Pb2SnTiO6 in I4/m, (100) surface, 11.4 Å film
functional: LDA
IP: 6.26 eV

Ge₃Si(10-10) in P6₃mc, No. 186, 3.5 Å layer with hydrogen surface passivation
functional: r²SCAN+rVV10
IP: 5.09 eV

PtS₂ in P-3m1, No. 164, 2D slab, layer number N = 1
functional: PBE
IP: 6.35 eV

Janus PtSSe in P3m1, sheet, 1 layer
functional: optB88-vdW
remark: doubtful
IP: 6.48 eV

alpha-GeSe, 2D slab, 4-layer
functional: r²SCAN
IP: 4.73 eV
observed: GeSe (orthorhombic layered, Pnma): ionisation energy 5.48 eV (XPS)

Li₃Sb(11-20) in P6₃/mmc, No. 194, 6.8 Å thin film
functional: HSE06@PBE
IP: 4.52 eV
observed: Li3Sb (α, Na3As type, P63/mmc): ionisation energy 3.9 eV (photoemissive threshold)

SrCaCd₂Br₈, 2D slab
functional: LDA
IP: 7.60 eV

AlAs, slab cut parallel to the (110) plane, ≈14 Å thick, As → Sb substitution at the outermost As sites
functional: PBEsol
IP: 4.75 eV

CsNaCl₂(11-20) in R-3m, No. 166, 8.9 Å thin film
functional: SCAN
IP: 6.19 eV

MgZn₂SeTe₂(1 0 0) in Imm2, No. 44, 6.4 Å thin film
functional: PBE0@PBE
IP: 6.27 eV

zincblende CdSe(1 1 0) in F-43m, No. 216, 10.9 Å thin film
functional: HSE06@PBE
IP: 6.22 eV
observed: CdSe (phase not stated): ionisation energy 6.62 eV (single crystal, (110) face, 1x1 surface)

fergusonite LuTaO₄(0 1 0) in C2/c, No. 15, 10.9 Å thin film
functional: PBE
IP: 7.18 eV

Si₃N₄, slab cut parallel to the (0001) plane, ≈7 Å thick, N → As substitution at the outermost N sites
functional: LDA
IP: 5.52 eV

GaAlP2 in Pmc21, (010) surface, 6.7 Å film
functional: PBE+D3
IP: 5.48 eV

InAl₂As₃(11-20) in P3m1, No. 156, 6.2 Å thin film
functional: PBE
IP: 5.21 eV

Ga₂TeSe in P-3m1, No. 164, 2D slab, layer number N = 1
functional: PBE+D3
remark: doubtful
IP: 5.01 eV

Sb₂SeTe₂ in R3m, No. 160, 2D slab, layer number N = 1
functional: r²SCAN+D3(BJ)
remark: doubtful
IP: 5.57 eV

Pb₃HgSeTe₃(0 1 0) in Amm2, No. 38, 6.1 Å thin film
functional: PBEsol
IP: 4.53 eV

Sn2SiGe3 in P3m1, (11-20) surface, 6.3 Å film, hydrogen-capped
functional: PBE+D3
IP: 4.39 eV

GaSb, (110) film, about 9 Å thick, with P for the outermost Sb
functional: revPBE
IP: 4.74 eV

GeTe, slab cut parallel to the (11-20) plane, thickness ≈ 13 Å
functional: rev-vdW-DF2
IP: 4.96 eV

stishovite (SiO₂) in P4₂/mnm, No. 136, (1 0 0) slab, 10.5 Å thin film
functional: PBEsol
IP: 8.59 eV
observed: SiO2 (amorphous): ionisation energy 9.4 eV

ZrO2 in P42/nmc, (100) surface, 9.0 Å film
functional: PBEsol
IP: 5.15 eV

TiO2 in P3221, (10-11) surface, 3.9 Å film
functional: PBEsol
IP: 7.47 eV
observed: TiO2 (anatase, I41/amd): ionisation energy 7.3 eV (valence band maximum relative to vacuum)